Simulation summary

Task: estimate the DFT (PBEsol) result for delta′-niobium(III) nitride in P63/mmc (-1.6% uniaxial strain along [0001]) (remark: without LO-TO splitting).
Answer: highest-frequency Γ mode without LO–TO splitting 680 cm⁻¹

Task: estimate the hybrid DFT (HSE06) result for nickel disilicide in Fm-3m (+4.5% shear strain between [110] and [001]) (remark: without LO-TO splitting).
Answer: highest-frequency Γ mode without LO–TO splitting 352 cm⁻¹

Q: What does DFT (LDA) give for 2H-tungsten(IV) selenide (+3.6% shear strain between [11-20] and [1-100]) (remark: without LO-TO splitting)?
A: The highest-frequency Γ mode without LO–TO splitting is 310 cm⁻¹.
In the lab, unstrained WSe2 (P63/mmc) shows a highest zone-centre phonon of 310 cm⁻¹ (resonant Raman scattering).

Q: What does DFT (PBEsol) give for ScRhPtIn in I-4m2 (remark: without LO-TO splitting)?
A: The highest-frequency Γ mode without LO–TO splitting is 257 cm⁻¹.

Q: What does r2SCAN+D3(BJ)-ATM give for Al2PSb in Pmc21 (-1.2% uniaxial strain along [001]) (remark: without LO-TO splitting)?
A: The highest-frequency Γ mode without LO–TO splitting is 435 cm⁻¹.

Task: estimate the r2SCAN+rVV10 result for iron metagermanate in Pmma (on the lattice of CuGeO3) (remark: without LO-TO splitting).
Answer: highest-frequency Γ mode without LO–TO splitting 794 cm⁻¹

Task: estimate the hybrid DFT (HSE06) result for InGa2AsSb2 in P3m1 (remark: without LO-TO splitting).
Answer: highest-frequency Γ mode without LO–TO splitting 226 cm⁻¹

Task: estimate the DFT (PBEsol) result for Pb2MgSnSe4 in P2/m (+1.5% uniaxial strain along [010]) (remark: without LO-TO splitting).
Answer: highest-frequency Γ mode without LO–TO splitting 179 cm⁻¹

Task: estimate the CHGNet 0.3.0 (machine-learned potential) result for RuAlO4 in P21/c (remark: without LO-TO splitting).
Answer: highest-frequency Γ mode without LO–TO splitting 644 cm⁻¹

Task: estimate the DFT (PBEsol) result for MgCd2STe2 in P3m1 (remark: without LO-TO splitting).
Answer: highest-frequency Γ mode without LO–TO splitting 266 cm⁻¹

Task: estimate the DFT (r2SCAN) result for Pd4AuIn in C2/m (at 12 GPa) (remark: without LO-TO splitting).
Answer: highest-frequency Γ mode without LO–TO splitting 225 cm⁻¹

Q: What does DFT (LDA) give for InAlGe2 in P4/mmm (remark: without LO-TO splitting)?
A: The highest-frequency Γ mode without LO–TO splitting is 201 cm⁻¹.

Q: What does DFT (r2SCAN) give for CoPt2NiSi2 in R3m (+1.5% biaxial strain in the (0001) plane, other dimensions held) (remark: without LO-TO splitting)?
A: The highest-frequency Γ mode without LO–TO splitting is 367 cm⁻¹.

Task: estimate the DFT (r2SCAN) result for AuAgSn in F-43m (remark: without LO-TO splitting).
Answer: highest-frequency Γ mode without LO–TO splitting 136 cm⁻¹

Q: What does DFT (LDA) give for TiAu2Ga in Fm-3m (remark: without LO-TO splitting)?
A: The highest-frequency Γ mode without LO–TO splitting is 170 cm⁻¹.

Q: What does SevenNet-l3i5 (machine-learned potential) give for Mg2HgZn3S6 in P3m1 (remark: without LO-TO splitting)?
A: The highest-frequency Γ mode without LO–TO splitting is 380 cm⁻¹.

Task: estimate the DFT (r2SCAN) result for gamma-trigermanium tetranitride in Fd-3m (remark: without LO-TO splitting).
Answer: highest-frequency Γ mode without LO–TO splitting 853 cm⁻¹
As measured, Ge3N4 (Fd-3m) has a highest zone-centre phonon of 854 cm⁻¹ (polycrystal, Raman).

Q: What does DFT (PBEsol) give for Ag5Cu3 in P4/mmm (-0.75% uniaxial strain along [110]) (remark: without LO-TO splitting)?
A: The highest-frequency Γ mode without LO–TO splitting is 232 cm⁻¹.

Q: What does DFT (PBEsol) give for Sr2CuO4 in I4/mmm (remark: without LO-TO splitting)?
A: The highest-frequency Γ mode without LO–TO splitting is 561 cm⁻¹.

Q: What does DFT (PBEsol) give for Hf2InN in P63/mmc (remark: without LO-TO splitting)?
A: The highest-frequency Γ mode without LO–TO splitting is 542 cm⁻¹.

Q: What does DFT (LDA) give for BaBi2Te4 in R-3m (remark: without LO-TO splitting)?
A: The highest-frequency Γ mode without LO–TO splitting is 148 cm⁻¹.

Task: estimate the DFT (r2SCAN) result for zinc-blende aluminium arsenide (-1% biaxial strain in the (111) plane) (remark: without LO-TO splitting).
Answer: highest-frequency Γ mode without LO–TO splitting 365 cm⁻¹
Experimentally, unstrained AlAs (zinc blende, F-43m) has a highest zone-centre phonon of 363 cm⁻¹ (Raman).

Q: What does DFT (r2SCAN) give for BaSr2CaO4 in Cmmm (-2.4% biaxial strain in the (001) plane) (remark: without LO-TO splitting)?
A: The highest-frequency Γ mode without LO–TO splitting is 450 cm⁻¹.

Q: What does DFT (r2SCAN) give for Hg2MgSSe2 in P3m1 (remark: without LO-TO splitting)?
A: The highest-frequency Γ mode without LO–TO splitting is 353 cm⁻¹.

Q: What does DFT (r2SCAN) give for Cs2ZnI3Cl in Immm (remark: without LO-TO splitting)?
A: The highest-frequency Γ mode without LO–TO splitting is 128 cm⁻¹.

Task: estimate the DFT (PBEsol) result for BaSr2Te3 in P-3m1 (remark: without LO-TO splitting).
Answer: highest-frequency Γ mode without LO–TO splitting 150 cm⁻¹

Q: What does DFT (r2SCAN) give for iron diarsenide in Pnnm (at 8 GPa) (remark: without LO-TO splitting)?
A: The highest-frequency Γ mode without LO–TO splitting is 368 cm⁻¹.

Task: estimate the DFT (PBEsol) result for Li2AgPO4 in I-42m (remark: without LO-TO splitting).
Answer: highest-frequency Γ mode without LO–TO splitting 962 cm⁻¹

Q: What does HSEsol give for FeNi2Ge in Fm-3m (remark: without LO-TO splitting)?
A: The highest-frequency Γ mode without LO–TO splitting is 242 cm⁻¹.

Task: estimate the PET-OMat-S (machine-learned potential) result for ScZr4TaSi4 in P4/m (remark: without LO-TO splitting).
Answer: highest-frequency Γ mode without LO–TO splitting 409 cm⁻¹

Q: What does HSE12 give for Zn2PbO4 in Fd-3m (remark: without LO-TO splitting)?
A: The highest-frequency Γ mode without LO–TO splitting is 674 cm⁻¹.

Task: estimate the DFT (r2SCAN) result for SnSi7 in Cm (-0.8% biaxial strain in the (001) plane) (remark: without LO-TO splitting).
Answer: highest-frequency Γ mode without LO–TO splitting 513 cm⁻¹